DFT results

Q: What does PBEsol give for ordered In0.125Ga0.5Al0.375As in No. 160?
A: The lowest zone-centre optic mode frequency (negative when imaginary) is 28.94 cm^-1, the directionally averaged lattice thermal conductivity κ_L at 300 K is 17.67 W/(m K), the 300 K lattice thermal conductivity (LTC) transverse to the c axis is 20.90 W/(m K), the lattice thermal conductivity κ_L along c at 300 K is 11.21 W/(m K) and the orientation-averaged phonon thermal conductivity at 300 K for isotopically pure material is 17.81 W/(m K).

Task: estimate the r2SCAN+rVV10 result for ScTlTe3 in Cmc21.
Answer: ΔH_f -0.75 eV atom⁻¹

Q: What does HSE06 give for ordered Mg0.4Hg0.6Se0.2Te0.8 in No. 160?
A: The calculated smallest valence-to-conduction band gap at the same k-point is 0.448 eV.

Q: What does r2SCAN give for TiP in No. 225 (fixed AlP cell)?
A: The calculated E_gap is 0.00 eV.

Q: What does OFR2 give for HfTi5Mo2Ga4 in C2/m (+2.4% biaxial strain in the (001) plane, other dimensions held)?
A: The DOS within ~0.4 eV of E_F is 0.608 states/eV per atom.

Task: estimate the PBEsol+U result for cubic MoBaO3 (+2.4% biaxial strain parallel to (001)).
Answer: DOS within ~0.2 eV of E_F 0.398 states/eV per atom and mean in-plane stress σ_∥ (positive = tensile) 7.342 GPa

Task: estimate the LDA result for AlSrF6 in No. 225.
Answer: compression modulus 61 GPa

Q: What does PBEsol give for TlCdP3O6 in No. 146?
A: The compression modulus is 39 GPa.

Task: estimate the rVV10 result for SnCdGe2O6 in No. 146 (fixed MgSnGe2O6 cell) (remark: without LO-TO splitting).
Answer: highest-frequency Γ mode without LO–TO splitting 649 cm^-1

Task: estimate the r2SCAN result for GaZn3Mn4Si4 in No. 38.
Answer: magnetic moment per atom 0.73 μB per atom

Q: What does MS0 give for SnSr3Se4 in No. 221?
A: The average volume per atom is 30.4 Å³ per atom.

Task: estimate the PBEsol result for Al2VZr in No. 139.
Answer: ρ(300 K) 23.0 uOhm cm

Q: What does optB86b-vdW give for SnMn in No. 198?
A: The DOS within ~0.2 eV of E_F is 0.952 states/eV per atom, the spin polarisation in the vicinity of the Fermi level is -46.47 % and the largest atomic spin magnetic moment is 3.106 Bohr magnetons.

Q: What does r2SCAN give for HfV2Al3In in Fmm2?
A: The Al–neighbour distance averaged over the 9 closest atoms is 2.721 Å.

Task: estimate the SevenNet-0 (machine-learned potential) result for La2Au in Fm-3m.
Answer: ΔH_f -0.52 eV atom⁻¹

Task: estimate the LDA result for downeyite (SeO2) (-3% biaxial strain parallel to (001)) (remark: without LO-TO splitting).
Answer: highest-frequency Γ mode without LO–TO splitting 876 cm^-1

Q: What does PET-OMat-S (machine-learned potential) give for InMoZr2 in No. 123?
A: The compression modulus is 109 GPa.

Q: What does M08-HX give for VLiMgO4 in No. 63?
A: The calculated smallest valence-to-conduction band gap at the same k-point is 8.899 eV.
In experiments on it, the band gap is 3.43 eV (powder, UV-Vis diffuse reflectance).

Task: estimate the HSEsol result for BaMg2O3 in Immm (-0.75% biaxial strain in the (010) plane).
Answer: calculated smallest valence-to-conduction band gap at the same k-point 4.859 eV

Task: estimate the r2SCAN result for BiLu2SbO6 in No. 146 (remark: without LO-TO splitting).
Answer: highest-frequency Γ mode without LO–TO splitting 703 cm^-1

Q: What does optB88-vdW give for gahnite (Al2ZnO4) (-3% biaxial strain parallel to (110))?
A: The average volume per atom is 9.4 Å³ per atom.
Experiment gives unstrained Al2ZnO4 (Fd-3m) a volume of 9.44 Å³/atom (diffraction).

Q: What does MACE-MPA-0 (machine-learned potential) give for Au2GeSb in No. 160?
A: The Hill shear modulus is 7.56 GPa, the isotropic Young's modulus in the Voigt–Reuss–Hill (VRH) scheme is 21.92 GPa, the C11 is 72.27 GPa, the C12 is 65.45 GPa, the C13 is 69.09 GPa and the C33 is 108.9 GPa.

Task: estimate the PET-OMat-S (machine-learned potential) result for Ni3Zr8Ge in No. 89.
Answer: ΔH_f -0.40 eV atom⁻¹

Q: What does PBEsol give for HgLiFrS2 in No. 119 (under +2.25% shear between [110] and [001]) (remark: doubtful)?
A: The relative permittivity ε_r (electronic contribution, averaged over directions) is 5.967 and the directionally averaged long-wavelength refractive index is 2.443.

Q: What does LDA give for ordered CGe0.5Si3.5 in No. 44 (remark: doubtful: it includes the strain energy of another functional's geometry)?
A: The ΔH_f is 0.29 eV atom⁻¹.

Q: What does r2SCAN give for rhombohedral GaLaO3 in No. 167 (under 10 GPa)?
A: The lattice constant a is 5.455 Å, the unit-cell parameter c is 13.13 Å, the crystallographic density D_x is 7.557 g/cm^3, the nearest-neighbor distance averaged over all atoms is 2.036 Å, the shortest bond length from O to its first coordination sphere is 1.945 Å and the distance from oxygen to the furthest atom in its first coordination sphere is 1.945 Å.
Experimentally, GaLaO3 (R-3c) at ambient pressure has a = 5.543, c = 13.433 Å (diffraction). Experimentally, GaLaO3 (perovskite, Pnma) at ambient pressure has a density of 7.208 g/cm³ (from unit-cell volume).

Task: estimate the SG4 result for Sb2AlNAs2 in No. 156.
Answer: average volume per atom 22.2 Å³ per atom

Q: What does r2SCAN give for Ni4Pt in No. 87 (uniaxial [110] strain of -4.5%, laterally clamped)?
A: The DOS within ~0.2 eV of E_F is 1.114 states/eV per atom, the spin polarisation in the vicinity of the Fermi level is -72.80 %, the largest atomic spin magnetic moment is 0.814 Bohr magnetons, the E_strain is 29.04 meV per atom and the uniaxial stress (+ tensile, − compressive) is -19.08 GPa.

Q: What does PET-OMat-S+D3(BJ) (machine-learned potential) give for NOF in No. 19 (remark: without LO-TO splitting)?
A: The highest-frequency Γ mode without LO–TO splitting is 2004 cm^-1.

Q: What does PET-OMat-S (machine-learned potential) give for ordered Cs0.25K0.25Rb0.5LiTe in No. 107 (-0.75% biaxial strain parallel to (001))?
A: The average volume per atom is 32.9 Å³ per atom.

Q: What does PET-OMat-S (machine-learned potential) give for Cr5W3 in No. 123?
A: The C44 is 98.29 GPa, the Poisson's ratio (Hill) is 0.302, the speed of sound (longitudinal, polycrystalline) is 5.684 km/s, the transverse elastic wave velocity in the polycrystal is 3.029 km/s and the Debye temperature from elastic constants is 424.7 K.

Q: What does HSEsol give for TiTaWMo in Pmmm?
A: The calculated E_gap is 0.00 eV.